Simulation summary

At the HSE06 level, a neutral vacant carbon site in NiCdC$_{2}$O$_{6}$ (R$\bar{3}$) (cell size N$_{atoms}$ = 40) (remark: doubtful) shows a computed maximum bandgap in the neighbourhood of the Fermi energy of 1.810 eV. At the HISS level, RaSnF6 (R-3) shows a computed maximum bandgap in the neighbourhood of the Fermi energy of 8.845 eV and a computed E$_{LUMO}$ − E$_{HOMO}$ of 8.845 eV. At the PBE0 level, CsMg4As3 (P4/mmm) shows a computed maximum bandgap in the neighbourhood of the Fermi energy of 2.462 eV and a computed E$_{LUMO}$ − E$_{HOMO}$ of 2.462 eV. According to HSE06, a neutral vacant sodium site in UNa$_{4}$O$_{5}$ (I4/m) (cell size N$_{atoms}$ = 40) has a computed maximum bandgap in the neighbourhood of the Fermi energy of 3.478 eV, a computed E$_{LUMO}$ − E$_{HOMO}$ of 0.139 eV, a net magnetic moment of the simulation cell (spin only) of 1 Bohr magnetons and a largest atomic spin magnetic moment of 0.181 Bohr magnetons. According to LDA, a neutral In-on-Sc antisite (site 3 of 3) in Sc3InN4 (Cmmm) (32-atom cell) has a computed maximum bandgap in the neighbourhood of the Fermi energy of 0.952 eV and a computed E$_{LUMO}$ − E$_{HOMO}$ of 0.952 eV. According to HSE06, a neutral vacant cadmium site (site 2 of 4) in Hg$_{3}$Cd$_{4}$MgS$_{8}$ (P3m1) (cell size N$_{atoms}$ = 48) (remark: doubtful: the moment doesn't fit the electron count, so bands are partly filled on this k-mesh) has a computed maximum bandgap in the neighbourhood of the Fermi energy of 1.087 eV, a computed E$_{LUMO}$ − E$_{HOMO}$ of 0.000 eV, a net magnetic moment of the simulation cell (spin only) of 1 Bohr magnetons and a largest atomic spin magnetic moment of 0.414 Bohr magnetons. At the PBEsol level, substitutional bromine on the iodine site in a sheet of cadmium iodide (1/24 substitution) shows a computed maximum bandgap in the neighbourhood of the Fermi energy of 2.442 eV and a computed E$_{LUMO}$ − E$_{HOMO}$ of 2.442 eV. According to LDA, gallium nitride has a computed maximum bandgap in the neighbourhood of the Fermi energy of 1.943 eV and a computed E$_{LUMO}$ − E$_{HOMO}$ of 1.943 eV. Experimentally, GaN (P63mc) has a band gap of 3.39 eV (300 K). According to DSH, substitutional gold on the yttrium site (site 1 of 2) in cubic yttria (1/16 substitution) (remark: doubtful) has a computed maximum bandgap in the neighbourhood of the Fermi energy of 4.151 eV. Experiment gives undoped Y2O3 (cubic, Ia-3) a band gap of 5.6 eV. At the r2SCAN level, substitutional tin on the mercury site in mercury telluride (P3$_{2}$21) (1/12 substitution) shows a computed maximum bandgap in the neighbourhood of the Fermi energy of 0.651 eV and a computed E$_{LUMO}$ − E$_{HOMO}$ of 0.651 eV. Experimentally, undoped HgTe (F-43m) has a band gap of 0 eV (a semimetal, at an unstated temperature). According to r2SCANh, Zn15CdS10Te6 (P3m1) (far pair) has a computed maximum bandgap in the neighbourhood of the Fermi energy of 1.221 eV and a computed E$_{LUMO}$ − E$_{HOMO}$ of 1.221 eV. At the r2SCAN level, a neutral phosphorus-on-indium antisite defect (next to 4 As) in Al$_{5}$In$_{2}$P$_{2}$As$_{5}$ (Cm) (cell size N$_{atoms}$ = 42) shows a computed maximum bandgap in the neighbourhood of the Fermi energy of 0.775 eV and a computed E$_{LUMO}$ − E$_{HOMO}$ of 0.572 eV. At the AM05 level, a neutral Hg-on-Te antisite in Cd2Hg2S3Te (Pm) (32-atom cell) shows a computed maximum bandgap in the neighbourhood of the Fermi energy of 0.267 eV and a computed E$_{LUMO}$ − E$_{HOMO}$ of 0.267 eV. At the HSE06 level, substitutional antimony on the tellurium site in CuAgBa$_{2}$Te$_{2}$F$_{2}$ (P$\bar{4}$m2) (1/8 substitution) shows a computed maximum bandgap in the neighbourhood of the Fermi energy of 1.992 eV and a computed E$_{LUMO}$ − E$_{HOMO}$ of 0.000 eV. According to r2SCAN, substitutional fluorine on the oxygen site (2-fold site) in glaserite-type Ru$_{2}$NaRb$_{3}$O$_{8}$ (1/24 substitution) has a computed maximum bandgap in the neighbourhood of the Fermi energy of 0.614 eV and a computed E$_{LUMO}$ − E$_{HOMO}$ of 0.614 eV. According to HISS, AlRbS$_{2}$ (Ama2) has a computed maximum bandgap in the neighbourhood of the Fermi energy of 4.730 eV and a computed E$_{LUMO}$ − E$_{HOMO}$ of 4.730 eV.